Mg2Al3GaO8 (space group R-3m) by HSE06 => formation energy per atom -2.88 eV per atom
Ag2Ni3Zn (space group P4/mmm) by HISS+SOC (remark: doubtful: it relaxed to a cell whose proportions differ from the given one's by over 8%) => calculated band gap E_g 0.00 eV
CoSn2I6 (space group C2/m), on the lattice of CoPb2I6 by SCAN+rVV10 (remark: doubtful: the run may have ended in a false, metastable or unconverged electronic or spin state) => calculated band gap E_g 0.00 eV
Ti2Pt (space group I4/mmm) by PBEsol => stiffness matrix element C13 136.8 GPa, stiffness matrix element C33 237.2 GPa, stiffness matrix element C44 104.7 GPa, ν_VRH 0.304, longitudinal sound speed in the polycrystalline material 5.221 km/s, polycrystalline shear wave velocity 2.772 km/s
YVS4 (space group P-1), at 3 GPa by HSE06+D3 => calculated minimum vertical band gap 2.316 eV
rock-salt InN (space group Fm-3m) by CHGNet 0.3.0 (machine-learned potential) => V/N 13.2 Å3/atom [expt.: InN (P63mc): volume 15.39 Å³/atom (diffraction)]
Mn3GaN (space group P4/mmm) by MACE-MPA-0 (machine-learned potential) (remark: not the ground state) => formation energy per atom -0.37 eV per atom
HfNbN2 (space group P-3m1), 2 + 2 superlattice by PBEsol => calculated band gap E_g 0.00 eV
SrZn2P2 (space group P-3m1), at 12 GPa by PBEsol+D3(BJ) => calculated band gap E_g 0.58 eV [expt.: SrZn2P2 (P-3m1): optical gap 1.7 eV (an indirect gap, at an unstated temperature, from a diffuse-reflectance Tauc plot, on a powder)]
LiAg2Ge (space group Fm-3m) by PET-OMAD-S (machine-learned potential) => isotropic shear modulus μ (Hill approximation) 23.37 GPa, VRH Young's modulus 63.68 GPa, stiffness matrix element C11 84.94 GPa, stiffness matrix element C12 73.49 GPa, stiffness matrix element C44 53.52 GPa, ν_VRH 0.363
YRhCuZn (space group F-43m) by optB88-vdW => calculated band gap E_g 0.00 eV
KMg2GaO4 (space group I-42m) by optPBE-vdW => average electron effective mass 0.35 m_e
Zn4In3HgAl4 (space group I4mm) by r2SCAN+D3(BJ) => V/N 18.4 Å3/atom
SnPbSi (space group P3m1) by r²SCAN => formation energy per atom 0.24 eV per atom
Cd3SeTe2 (space group P3m1) by Stillinger-Weber (force field) => V/N 31.8 Å3/atom
CoPdNi2 (space group R3m) by PET-OMat-S (machine-learned potential) => V/N 12.1 Å3/atom
KSrRhH6 (space group F-43m), +3% biaxial strain in the (110) plane, other dimensions held by PBEsol+DMFT => calculated band gap E_g 3.08 eV
RbAgZnO2 (space group I4mm) by HSE06 => calculated minimum vertical band gap 1.381 eV
MgVI3Br (space group C2/m) by PET-OMat-S+D3(BJ) (machine-learned potential) => compression modulus 20 GPa
CaBi2O6 (space group P-31m) by MGGAC => directionally averaged hole effective mass (harmonic mean) 3.639 m_e
MgZn2STeSe (space group C2) by PBEsol => directionally averaged hole effective mass (harmonic mean) 0.330 m_e, isotropic shear modulus μ (Hill approximation) 22.21 GPa, VRH Young's modulus 58.90 GPa, ν_VRH 0.326, longitudinal sound speed in the polycrystalline material 4.375 km/s
half-Heusler NbIrSn, +0.8% biaxial strain in the (001) plane by WC => calculated band gap E_g 0.57 eV
CdSiN2 (space group I-42d) by PBEsol on HSE06 bands + spin-orbit coupling (remark: doubtful: the result may have an error that comes from the set-up or the analysis) => hole mobility μ_h at 300 K (averaged over directions) 33.30 cm² V⁻¹ s⁻¹, hole mobility in the ab plane at 300 K 37.15 cm² V⁻¹ s⁻¹, hole mobility along the c axis at 300 K 25.60 cm² V⁻¹ s⁻¹, average μ_h in the strain plane at 300 K 37.15 cm² V⁻¹ s⁻¹, 300 K hole mobility in the direction normal to the strained plane 25.60 cm² V⁻¹ s⁻¹
W2ReS5Te (space group Cm) by HSE06+D3(BJ) => calculated band gap E_g 0.00 eV